DFT results

W3GeSi5 (Fmm2), -2% uniaxial deformation along [001] by PBE => V/N 14 Å³/atom
Ni2Pt (Immm) by EAM (force field) => V/N 12 Å³/atom
Cu2CsBr3 (Cmcm) by revPBE => V/N 36 Å³/atom [experimental value: volume 29.52 Å³/atom (diffraction)]
TiTaC2 (R-3m) by PBE => V/N 11 Å³/atom
CrNbN2 (P-6m2) by PBE => V/N 10 Å³/atom
GaIn5N6 (P3m1), -1% uniaxial deformation along [11-20] by PET-OMat-S (machine-learned potential) => V/N 15 Å³/atom
PbZrNSb (P3m1) by PET-OMAD-S (machine-learned potential) => V/N 23 Å³/atom
wurtzite InN (P6_3mc) by PBEsol => V/N 16 Å³/atom [experimental value: volume 15.39 Å³/atom (diffraction)]